Computed values

Q: What does DFT (r2SCAN) give for Ca3CuAg in P21/m?
A: The ΔH$_{f}$ is -0.17 eV atom⁻¹.

Q: What does r²SCAN+rVV10 shifted to the HSE06 gap give for CsCuSe$_{4}$ in P2$_{1}$2$_{1}$2$_{1}$, no. 19?
A: The calculated onset energy in excess of the band gap E$_{g}$ is 0.09 eV, the photon energy at which the direct absorption coefficient reaches 10 μm⁻¹ is 2.04 eV and the theoretical maximum power conversion efficiency of a 0.5 μm thick solar cell from direct absorption is 21.5 %.

Q: What does DFT (r2SCAN) give for YPuO2Te in I4mm?
A: The E_above_hull is 4 meV atom⁻¹, the cohesive energy is 6.14 eV atom⁻¹, the ρ$_{calc}$ is 8.24 g cm⁻³ and the energy of formation including the spin-orbit interaction is -3.069 eV atom⁻¹.

Task: estimate the r²SCAN+SOC result for YAuSnS$_{3}$ in Pnma, no. 62.
Answer: valence-band spin-splitting energy 0.00 meV, linear-in-k valence-band spin-splitting parameter 0.00 eV Å, spin splitting Δ$_{CB}$ 0.00 meV and linear spin-splitting coefficient of the conduction band 0.00 eV Å

Task: estimate the r²SCAN+rVV10 result for C16H18Cs2N4O12V2 in P-1.
Answer: band-gap shift per unit pressure -144 meV/GPa, calculated slope of E$_{g}$ versus the natural logarithm of volume 2.24 eV, calculated volume deformation potential of the minimum direct band gap 2.33 eV and bulk modulus B 15.5 GPa

Q: What does DFT (r2SCAN) give for Nb$_{2}$Ir$_{2}$GaSb in I-42d, no. 122?
A: The 4d-projected electron count per Nb site in the occupied bands is 4.1, the Nb 4d-band center vs. VBM (occupied states) is -2.37 eV, the 5d-projected electron count per Ir site in the occupied bands is 7.9, the Ir 5d-band center vs. VBM (occupied states) is -3.23 eV, the 4s-projected electron count per Ga site in the occupied bands is 1.2 and the Ga 4s-band center vs. VBM (occupied states) is -6.57 eV.

Q: What does r²SCAN+rVV10 give for C20S2F14 in C2/m?
A: The atomic volume is 11.7 Å³ per atom.
Experiment gives it a volume of 11.92 Å³/atom (100 K, diffraction).

Q: What does DFT (r2SCAN) give for Ba2Sr2Mg in I4/mmm?
A: The plasma frequency is 2.31 eV, the r.m.s. Fermi speed is 3.63 ×10⁵ m/s, the λ × ρ$_{0}$ is 35.8 ×10⁻¹⁶ Ω m², the minimum plasma energy ħω_p is 1.79 eV, the maximum Drude plasma frequency is 2.53 eV and the product of bulk resistivity and mean free path (ρ$_{0λ}$) along the optimal axis is 29.5 ×10⁻¹⁶ Ω m².

Q: What does DFT (r2SCAN) give for Sr$_{2}$MgNpS$_{5}$ in Cmc2$_{1}$, no. 36?
A: The electric field gradient V$_{zz}$ at Mg is 2.23 ×10²¹ V/m², the magnesium electric field gradient (EFG) asymmetry parameter is 0.46, the absolute value of the nuclear quadrupole coupling constant of magnesium is 10.7 MHz and the maximum magnesium nuclear quadrupole resonance (NQR) frequency is 3.10 MHz.

Q: What does r²SCAN+U give for Li$_{6}$Pu$_{2}$O$_{7}$ in P-1, no. 2?
A: The modulus of the Pu atomic spin moment with SO coupling is 3.31 μB.

Q: What does r²SCAN shifted to the HSE06 gap+SOC give for Ti$_{2}$Pd$_{2}$GaBi in I-42d, no. 122?
A: The calculated onset energy in excess of the band gap E$_{g}$ is 0.39 eV, the photon energy at which the direct absorption coefficient reaches 10 μm⁻¹ is 1.35 eV, the coefficient of direct absorption for 589 nm light is 74 per μm and the theoretical maximum power conversion efficiency of a 0.5 μm thick solar cell from direct absorption is 16.5 %.

Task: estimate the DFT (r2SCAN) result for V$_{5}$TcSi$_{2}$ in P-4m2, no. 115.
Answer: d$_{NN}$(V–V) 2.32 Å, d$_{NN}$(V–Tc) 2.36 Å and d$_{NN}$(V–Si) 2.60 Å

Task: estimate the DFT (r2SCAN) result for Y2Co5B2 in Cmcm.
Answer: d$_{NN}$(Co–B) 2.00 Å, d$_{NN}$(Co–Co) 2.48 Å and d$_{NN}$(Y–Co) 2.85 Å

Q: What does DFT (r2SCAN) give for MgMnRh14 in P4/mmm?
A: The magnetic moment per atom is 0.00 μ_B/atom.

Task: estimate the DFT (r2SCAN) result for RhPt8Al2 in C2/m.
Answer: color coordinate L* 85, CIE 1976 a* coordinate 0.00, CIELAB yellow-blue coordinate b* 3 and chroma C* 3

Q: What does DFT (r2SCAN) give for YRh$_{4}$Zn$_{3}$ in P4/mmm, no. 123?
A: The absorption cross section per unit volume of a small sphere in water from 400 to 700 nm is 15 μm²/μm³ and the absorption cross section per unit volume of a small sphere in water from 700 to 1350 nm is 7.1 μm²/μm³.